PbSb [Fm-3m] by WC → volume 30.7 A^3/atom
cubic ZrBaO3, under biaxial strain of +1% in the (110) plane by MACE-MPA-0+D3(BJ) (machine-learned potential) → volume 15.4 A^3/atom [observed: unstrained ZrBaO3 (Pm-3m): volume 14.73 Å³/atom (diffraction)]